{"formula": "Al2YLaO6", "sg": "#155", "case": "Ba-for-Y substitution, substitution level 1/4", "xc": "DFT-PBE", "computed largest gap near EF [eV]": 4.376, "computed HOMO-LUMO gap [eV]": 0.000}
{"formula": "In2AlP2Sb", "sg": "Imm2", "case": "(100) surface, 10.5 Å film", "xc": "DFT-r2SCAN", "surface energy σ [J/m^2]": 0.61}
{"formula": "Sn4Se3S5", "sg": "Cm", "xc": "PBE+D3(BJ)", "mean interlayer d-spacing [angstrom]": 5.888}
{"formula": "Zn5MgO6", "sg": "#157", "xc": "MACE-MPA-0 (machine-learned potential)", "G_Hill [GPa]": 40.59, "Young's modulus (Voigt–Reuss–Hill average) [GPa]": 110.2, "highest Γ-point phonon frequency of the simulation cell [cm⁻¹]": 506.2, "E_mix (ref. ZnO and MgO, both P63mc) [meV per atom]": -3.189, "νH": 0.358, "polycrystalline P-wave velocity [km/s]": 6.051}
{"formula": "ordered In0.375Ga0.625Se", "sg": "#8", "xc": "PBE+D3(BJ)", "effective mass of electrons [mₑ]": 0.09}
{"formula": "Ti2ZrN3", "sg": "#71", "case": "(001) facet, 13.8 Å thin film", "xc": "DFT-r2SCAN", "work function Φ [eV]": 3.19}
{"formula": "In3Sc4N7", "sg": "#12", "xc": "DFT-r2SCAN", "lattice parameter a [angstrom]": 10.23, "b-axis lattice constant [angstrom]": 4.569, "lattice parameter c [angstrom]": 7.221, "β angle of the conventional unit cell [°]": 98.46}
{"formula": "Ga2W9Si16", "sg": "#1", "case": "near configuration", "xc": "PET-MAD-S 1.6 (machine-learned potential)", "E_int of the pair (< 0 for attraction) [eV]": 0.013}
{"formula": "HfSeTe", "case": "Nb-for-Hf substitution in a sheet, 25% Nb substitution", "xc": "DFT-PBEsol", "near-Fermi-level density of states (DOS, window half-width ≈ 0.4 eV) [states/eV per atom]": 0.370}
{"formula": "Ag2Na2Sb4Se7S", "sg": "#8", "xc": "r2SCAN+D3(BJ)", "remark": "doubtful: it includes the strain energy of another functional's geometry", "E_mix (ref. Ag4Sb4Se7S and Na4Sb4Se7S, both R3m) [meV per atom]": 7.112}
{"formula": "wurtzite zinc sulphide", "case": "(11-20) facet, 7.6 Å thin film", "measured": "bulk ZnS (2H, P63mc): band gap 3.91 eV (2 K, gap at Gamma)", "xc": "HSE06@PBE", "computed energy gap [eV]": 3.93}
{"formula": "sodium tetrasulfide", "sg": "#122", "xc": "HSE06@PBE", "computed largest gap near EF [eV]": 3.031, "computed HOMO-LUMO gap [eV]": 3.031}
{"formula": "SnNiO2", "case": "two-dimensional crystal", "xc": "DFT-PBE", "average nearest-neighbor distance [angstrom]": 1.975, "out-of-plane distance between the outermost atoms [angstrom]": 2.600, "lattice parameter a [angstrom]": 5.261, "b-axis lattice constant [angstrom]": 5.306, "average bond length from Sn to its 4 closest atoms [angstrom]": 2.281, "average bond length from Ni to its 4 closest atoms [angstrom]": 1.873}
{"formula": "fcc silver", "case": "(111) facet, 4.8 Å thin film", "measured": "work function 4.46 eV ((111) face)", "xc": "DFT-PBE", "work function Φ [eV]": 4.55}
{"formula": "CuBiSeO", "sg": "#129", "case": "Sb-for-Se substitution, substitution level 1/8", "xc": "revTPSS", "computed HOMO-LUMO gap [eV]": 0.000}
{"formula": "NiCo4Si10", "sg": "#12", "case": "neutral Si self-interstitial, 45-atom host supercell, chemical potentials taken from the elemental phases", "xc": "DFT-PBE", "ΔEf [eV]": 2.50}
{"formula": "Sn2GeSeTe2", "sg": "#156", "case": "(11-20) facet, 8.7 Å thin film", "xc": "HSE06@PBE", "computed lowest direct band-gap energy E_dir [eV]": 1.152}
{"formula": "BiIn2", "sg": "#194", "case": "(10-10) facet, 9.5 Å thin film", "xc": "PET-OMAD-S (machine-learned potential)", "surface energy σ [J/m^2]": 0.38}
{"formula": "VWNb2O8", "sg": "#35", "xc": "DFT-r2SCAN", "remark": "not the ground state", "net magnetization [μB/atom]": 0.24}
{"formula": "Ge2SbAsTe5", "sg": "#156", "case": "neutral vacancy on the Te sublattice (next to 3 Ge and 3 Sb), 36-atom host supercell, chemical potentials taken from the elemental phases", "xc": "MACE-MPA-0 (machine-learned potential)", "remark": "doubtful: it includes the strain energy of another functional's geometry", "ΔEf [eV]": 1.38}
{"formula": "KSr2AsI2", "sg": "P-6m2", "case": "(11-20) surface, 9.0 Å film", "xc": "DFT-PBEsol", "conduction band minimum below the vacuum level [eV]": 2.45}
{"formula": "niobium diselenide", "sg": "#194", "case": "two-dimensional crystal, 2-layer slab", "xc": "DFT (LDA)", "near-Fermi-level density of states (DOS, window half-width ≈ 0.2 eV) [states/eV per atom]": 0.843}
{"formula": "B2 AlSc", "sg": "#221", "case": "Ta-for-Sc substitution, substitution level 1/16", "xc": "DFT-r2SCAN", "lattice parameter a [angstrom]": 3.359, "avg. dopant–NN distance (8 neighbors) [angstrom]": 2.857, "change in average atomic volume [%]": -1.137}
{"formula": "ordered In0.5Al0.5N", "sg": "#122", "case": "(110) facet, 5.0 Å thin film", "xc": "DFT-PBEsol", "surface energy σ [J/m^2]": 1.96}